At the r2SCAN level, the (100) surface of Ga6P3Sb2As (space group C2) (12.3 Å film) shows a theoretical E_gap of 1.1 eV.
According to r2SCAN, the (1 1 0) surface plane of ScZrCu2 intermetallic (space group P4/mmm, tetragonal) (9.0 Å thick) has a theoretical E_gap of 0.0 eV.
According to HSE06@PBE, zinc-blende gallium phosphide (remark: doubtful: the k-points may have missed a band edge, or a crossing of bands) has a theoretical E_gap of 2.3 eV. Experiment gives it a band gap of 2.25 eV (zincblende, indirect).
At the PBEsol level, the (100) surface of Ga2Te5 (space group I4/m) (3.9 Å film) shows a theoretical E_gap of 0.0 eV. Experiment gives Ga2Te5 (I4/m) a smallest direct gap of 1.36 eV (film, optical absorption corrected for scattering).
At the PBEsol level, a free-standing 2D crystal of Ta2PdS6 (tantalum palladium sulfide) (space group C2/m, monoclinic) (2L) shows a theoretical E_gap of 0.0 eV. Experiment gives Ta2PdS6 (C2/m) a band gap of 0.82 eV (nanostructure, 3 layers).
At the HSE06 level, the (001) surface of CoSbS (space group P213) (8.8 Å film) (remark: doubtful: the step to a band edge, which was taken from another method's bands, may not hold here) shows a theoretical E_gap of 1.1 eV. When CoSbS (Pbca) is measured, the band gap is 0.69 eV (undoped, from high-temperature resistivity, Arrhenius fit of resistivity).
According to SCAN, SnO2 (tin dioxide) (space group P3221, trigonal) has a theoretical E_gap of 2.2 eV. Experiment gives SnO2 (P42/mnm) a band gap of 3.6 eV (300 K, optical).
At the PBE level, the (11-20) surface of TiNbC2 (space group R-3m) (6.2 Å film) shows a theoretical E_gap of 0.0 eV.
At the PBEsol level, Cu2InScO4 (copper indium scandium oxide) (space group P-3m1, trigonal) shows a theoretical E_gap of 0.7 eV.
At the r2SCAN+D3(BJ)-ATM level, In4AlGaAs6 (indium aluminum gallium arsenide) (space group Cm, monoclinic) shows a theoretical E_gap of 0.6 eV.
According to HSEsol, LiGaS2 (lithium thiogallate) (space group R3m, rhombohedral) has a theoretical E_gap of 1.7 eV. Measurements on LiGaS2 (Pna21) find an optical gap of 4.02 eV (at 80 K, from a Tauc plot of absorption, on a single crystal).
According to HSEsol, rock-salt PbSe (space group Fm-3m) has a theoretical E_gap of 0.8 eV. Experimentally, it has a band gap of 0.26 eV (halite, 298 K).
At the r2SCAN level, the (11-20) surface plane of CdZn4Se5 (cadmium zinc selenide) (space group R3m, rhombohedral) (4.1 Å thick) shows a theoretical E_gap of 2.7 eV. Experimentally, Cd0.2Zn0.8Se (alloy, zincblende, F-43m) has a band gap of 2.37 eV (film, 300 K, spectroscopic ellipsometry).
According to PBE+D3(BJ), diamond-cubic germanium (0 0 1) (space group Fd-3m, cubic) (hydrogen-terminated film, 8.5 Å thick) has a theoretical E_gap of 1.2 eV.
At the HSE06+D3(BJ) level, the (0 1 0) surface plane of CdHg2Te3 (cadmium mercury telluride) (space group Imm2, orthorhombic) (20.7 Å thick) shows a theoretical E_gap of 1.0 eV.
At the r2SCAN level, the (0 1 0) surface plane of Na6ZnGe2 (sodium zinc germanide) (space group C2/m, monoclinic) (7.8 Å thick) shows a theoretical E_gap of 0.0 eV.